Within HSE06+D3, triclinic C₉H₈ClNO₃ (#2) (at 3 GPa) is found to have a calculated lowest direct bandgap of 4.179 eV.

rhombohedral NiTi₃S₆ (#148) (biaxial ε∥ = +1.6%, (0001) plane) was studied in AM05, where its mean atomic volume equals 17 A^3/atom. Experimentally, unstrained NiTi3S6 (R-3) has a volume of 16.95 Å³/atom (diffraction).

Within PET-OMat-S (machine-learned potential), monoclinic CuGeSiP₃ (#8) (biaxial ε∥ = -2.25%, (100) plane) is found to have a strain-induced change in total energy of 10.74 meV per atom and a mean biaxial stress (tension positive) of -4.090 GPa.

orthorhombic Hg₂AgMgTe₄ (#40) was studied in r2SCAN meta-GGA, where its bulk modulus B equals 40 GPa.

Within DFT (PBEsol), RbCrS2O8 (P-3) (+1.2% shear strain between [0001] and [1-100]) is found to have a net magnetic moment μ of 0.2 μB/atom. In experiments on unstrained RbCrS2O8 (P-3), the saturation moment per atom is 0.25 μB (powder, 1.8 K, magnetisation against field).

Within HSE06 hybrid DFT, tetragonal Pt₉MnHf₂ (#123) (treated as non-magnetic) is found to have a DOS near EF (about ±0.4 eV) of 0.291 states/eV per atom.

Within PET-OMat-S (machine-learned potential), orthorhombic Mn₆CoFe₅ (#71) is found to have an enthalpy of formation of 0.0 eV/atom.

Zn3HgSe2Te2 (Amm2) was studied in r2SCAN meta-GGA, where its mean atomic volume equals 27 A^3/atom.

Pb2ZnO2Cl2 (C2/m) was studied in r2SCAN+rVV10, where its shortest bond length from Cl to its first coordination sphere equals 2.684 Å and its longest center-to-vertex distance in the Cl coordination polyhedron equals 2.684 Å.

Within DFT (PBEsol), CsCl-type CdLa (Pm-3m) is found to have a single-crystal elastic constant C44 of 36.65 GPa, a polycrystalline Poisson's ratio ν (Hill average) of 0.335, an isotropic aggregate VP of 3.220 km/s, a transverse elastic wave velocity in the polycrystal of 1.605 km/s and an elastic Debye temperature θD of 174.8 K.

Within MACE-MPA-0 (machine-learned potential), SrAlB2O6 (R-3) (at 6 GPa) (remark: doubtful: it relaxed to a cell whose proportions differ from the given one's by over 8%) is found to have a mean atomic volume of 11 A^3/atom.

Within PBEsol+SOC, cubic Co₂U (#227) (remark: doubtful) is found to have a DOS near EF (about ±0.2 eV) of 2.039 states/eV per atom and a largest local magnetic moment (spin contribution) of 0.001 Bohr magnetons.

Within optPBE-vdW, TiAu6In (C2/m) is found to have a mean atomic volume of 18 A^3/atom.

orthorhombic PbMgS₂ (#26) (lattice parameters set to MgHgS₂ values) was studied in SCAN, where its calculated lowest direct bandgap equals 1.295 eV.

rhombohedral RuCsO₃ (#166) was studied in DFT (PBEsol), where its enthalpy of formation equals -1.3 eV/atom.

tetragonal Al₃Mo₂ (#139) (biaxial ε∥ = +1.2%, (001) plane) was studied in rSCAN, where its DOS near EF (about ±0.2 eV) equals 0.456 states/eV per atom.